First-principles data

When a (001)-oriented surface of monazite-type SrCrO4 (3.4 Å slab) is calculated with DFT (PBE) (remark: doubtful), the calculated band gap is 2.95 eV. Experiment gives bulk SrCrO4 (monazite-type, P21/c) a band gap of 2.45 eV (optical absorption). When a (101)-oriented surface of Mg2Zn [I4/mmm] (6.2 Å slab) is calculated with DFT (PBE), the WF is 3.56 eV. We ran HSE06@PBE on CsSrBr3 [Pnma] and found that its calculated smallest direct gap is 5.869 eV. We ran DFT (PBEsol) on a neutral interstitial H atom (H_i) in B1 TaC (periodic cell with 32 atoms) and found that its maximum displacement of a host atom from its unrelaxed position is 0.139 angstrom. We ran rSCAN on a (0001)-oriented surface of CrSi2 [P6_422] (6.3 Å slab) and found that its WF is 4.24 eV. When CrSi2 (P6222) is measured, the work function is 3.9 eV (approximate mid-value of reported values). When substitutional Bi on the Sb site (Bi_Sb) in Hf4CoIr3Sb4 [P-43m] (1 in every 8 substituted) is calculated with TPSS (remark: doubtful: it includes the strain energy of another functional's geometry), the energy of substitution is 1.03 eV. We ran DFT (PBEsol) on PtSeTe [P-3m1] and found that its unit cell dimension a is 3.914 angstrom, its c lattice constant is 9.868 angstrom, its crystallographic density Dx is 10.19 g/cm^3, its average distance from each atom to its closest neighbor is 2.610 angstrom and its min. internuclear distance is 2.556 angstrom. We ran DFT (PBE) on a (110)-oriented surface of PtNiGeSi [P4mm] (4.8 Å slab) and found that its surface formation energy is 0.69 J m-2. When CsRbPdBr5Cl [Imm2] is calculated with PET-OMAD-S+D3(BJ) (machine-learned potential), the volume is 28.4 Å3/atom. When the (110) surface of zinc-blende GaSb [F-43m] (6.6 Å film) is calculated with revPBE (remark: doubtful: it includes the strain energy of another functional's geometry), the surface formation energy is 0.42 J m-2. When a (100)-oriented surface of umangite (Cu3Se2) (6.2 Å slab) is calculated with DFT (PBEsol), the surface formation energy is 1.15 J m-2. We ran hybrid DFT (HSE06) on substitutional Br on the Se site (Br_Se) (site 2 of 7) in ordered WS0.25Se1.75 [P3m1] (1 in every 21 substituted) (remark: doubtful) and found that its net spin magnetisation per cell is 0.500 Bohr magnetons and its largest local spin magnetic moment μ_spin is 0.087 Bohr magnetons.